{"formula": "fluorite-type PbF2", "xc": "MS2", "average volume per atom [Å³/atom]": 17.2, "lab value": "volume 17.38 Å³/atom (diffraction)"}
{"formula": "BaPbTi2O6", "sg": "Pmm2", "xc": "DFT-PBEsol", "average volume per atom [Å³/atom]": 12.7}
{"formula": "trigonal Ge3C2S2", "sg": "No. 143", "xc": "DFT-PBEsol", "average volume per atom [Å³/atom]": 18.8}
{"formula": "Ga2AlPAs2", "sg": "P3m1", "case": "-1.5% biaxial strain in the (11-20) plane", "xc": "GFN1-xTB (tight binding)", "average volume per atom [Å³/atom]": 22.4}
{"formula": "trigonal GeSi5", "sg": "No. 156", "case": "+1.5% (0001) biaxial strain", "xc": "optB88-vdW", "average volume per atom [Å³/atom]": 21.5}
{"formula": "cubic CdZnGa4O8", "sg": "No. 216", "case": "at 20 GPa", "xc": "optB88-vdW", "average volume per atom [Å³/atom]": 10.2}
{"formula": "2H-SnS2", "case": "+0.8% (0001) biaxial strain", "xc": "DFT (LDA)", "average volume per atom [Å³/atom]": 21.7}
{"formula": "In6Sb5Bi", "sg": "P-4m2", "xc": "PET-OMAD-S (machine-learned potential)", "average volume per atom [Å³/atom]": 35.1}
{"formula": "CsGeClI2", "sg": "P4/mmm", "xc": "DFT-PBEsol", "average volume per atom [Å³/atom]": 36.3}
{"formula": "rhombohedral GeBi2S2Te2", "sg": "No. 160", "case": "at 1.5 GPa", "xc": "DFT (LDA)", "average volume per atom [Å³/atom]": 25.2}
{"formula": "rhombohedral Bi2Sb2S3Se3", "sg": "No. 160", "case": "uniaxial strain ε = +0.5% along [1-100]", "xc": "revPBE+D3", "average volume per atom [Å³/atom]": 26.6}
{"formula": "FeNiB2", "sg": "I-4m2", "case": "-1.2% biaxial strain in the (001) plane", "xc": "DFT-PBE", "average volume per atom [Å³/atom]": 7.9}
{"formula": "monoclinic TiSi2O6", "sg": "No. 5", "case": "-1.5% (001) biaxial strain", "xc": "PET-MAD-S 1.6 (machine-learned potential)", "average volume per atom [Å³/atom]": 14.0}
{"formula": "tetragonal WSi2", "case": "-2.4% (001) biaxial strain", "xc": "DFT-PBE", "average volume per atom [Å³/atom]": 13.1, "lab value": "unstrained WSi2 (I4/mmm): volume 13.48 Å³/atom (diffraction)"}
{"formula": "β-brass (CuZn)", "sg": "Pm-3m", "xc": "PET-OMAD-S (machine-learned potential)", "average volume per atom [Å³/atom]": 12.3, "lab value": "volume 12.77 Å³/atom (diffraction)"}
{"formula": "cubic Mg2Sn", "xc": "MACE-MPA-0 (machine-learned potential)", "average volume per atom [Å³/atom]": 25.9, "lab value": "volume 25.73 Å³/atom (diffraction)"}
{"formula": "VO2", "sg": "Pbca", "xc": "DFT-PBEsol", "average volume per atom [Å³/atom]": 10.0, "lab value": "VO2 (P21/c): volume 9.84 Å³/atom (diffraction)"}
{"formula": "monoclinic Hf2SnPtS8", "sg": "No. 10", "case": "uniaxial strain ε = -2.4% along [100]", "xc": "PET-OMAD-S+D3(BJ) (machine-learned potential)", "average volume per atom [Å³/atom]": 19.4}
{"formula": "rock-salt LiCl", "sg": "Fm-3m", "xc": "DFT-PBEsol", "average volume per atom [Å³/atom]": 16.2, "lab value": "volume 17.00 Å³/atom (diffraction)"}
{"formula": "Cr3Si-type Ti3Pt", "case": "uniaxial strain ε = +1.5% along [111]", "xc": "DFT-PBE", "average volume per atom [Å³/atom]": 16.1, "lab value": "unstrained Ti3Pt (Pm-3n): volume 15.91 Å³/atom (diffraction)"}
{"formula": "cubic Rb3Bi", "sg": "No. 225", "case": "at 2 GPa", "xc": "PET-OMat-S (machine-learned potential)", "average volume per atom [Å³/atom]": 41.1}
{"formula": "monoclinic Co3NiSi8", "sg": "No. 12", "case": "uniaxial strain ε = -3.6% along [001]", "xc": "GFN1-xTB (tight binding)", "average volume per atom [Å³/atom]": 13.8}
{"formula": "rhombohedral LaYAl2O6", "sg": "No. 155", "xc": "DFT-PBEsol", "average volume per atom [Å³/atom]": 10.5}
{"formula": "hexagonal HfZrNi6", "sg": "No. 187", "xc": "PET-OMat-S (machine-learned potential)", "average volume per atom [Å³/atom]": 13.0}
{"formula": "Al", "case": "+1% (001) biaxial strain", "xc": "DFT-PBE", "average volume per atom [Å³/atom]": 16.7, "lab value": "unstrained Al (Fm-3m): volume 16.41 Å³/atom (diffraction)"}
{"formula": "tetragonal CePt2Si2", "sg": "No. 129", "xc": "PET-OMat-S (machine-learned potential)", "average volume per atom [Å³/atom]": 17.8}
{"formula": "cubic TaSTe", "sg": "No. 216", "xc": "DFT-PBEsol", "average volume per atom [Å³/atom]": 23.7}
{"formula": "cubic Zn4TeSe3", "sg": "No. 215", "xc": "DFT-PBEsol", "average volume per atom [Å³/atom]": 23.8}
{"formula": "orthorhombic Ta2O5", "sg": "No. 65", "xc": "RPBE", "average volume per atom [Å³/atom]": 14.3, "lab value": "Ta2O5 (Pmmm): volume 12.73 Å³/atom (diffraction)"}
{"formula": "orthorhombic TiWCoAl3", "sg": "No. 38", "xc": "DFT-PBE", "average volume per atom [Å³/atom]": 14.6}
{"formula": "Mo4Se7Te", "sg": "Pm", "xc": "GFN1-xTB (tight binding)", "remark": "doubtful: it relaxed to a cell whose proportions differ from the given one's by over 8%", "average volume per atom [Å³/atom]": 20.2}
{"formula": "NbCu2", "sg": "P6422", "case": "at 1.5 GPa", "xc": "DFT-PBE", "average volume per atom [Å³/atom]": 14.2}